DFT results

Calculations on CoPt3Si8 [Cmmm] (+1.5% uniaxial strain along [001]) with PBE yield a V/N of 15.5 A^3/atom.
With PET-OMat-S (machine-learned potential), we obtain for ZrHfGeN [R3m] (+1.5% uniaxial strain along [0001]) a V/N of 15.9 A^3/atom.
With PBE+D3(BJ), we obtain for Se2 Zr1 [P63/mmc] a V/N of 24.4 A^3/atom.
Calculations on Bi1 Li2 Nb1 O6 [R3] (-1% (0001) biaxial strain) with PBEsol yield a V/N of 11.6 A^3/atom.
With RPBE, we obtain for Al2 Ga1 O6 Sc1 [I-42m] a V/N of 9.9 A^3/atom.
With PBEsol, we obtain for K1 Ni2 Se2 [I4/mmm] (+2.4% (001) biaxial strain) a V/N of 19.5 A^3/atom. When unstrained K1 Ni2 Se2 (I4/mmm) is measured, the volume is 20.49 Å³/atom (300 K, diffraction).
Calculations on Al1 Cu1 O6 Ti2 [R3] with MACE-MPA-0 (machine-learned potential) yield a V/N of 10.1 A^3/atom.
Calculations on Ge1 O4 Zr1 [P-4m2] with SevenNet-0 (machine-learned potential) yield a V/N of 11.1 A^3/atom. Measurements on Ge1 O4 Zr1 (I41/a) find a volume of 10.41 Å³/atom (diffraction).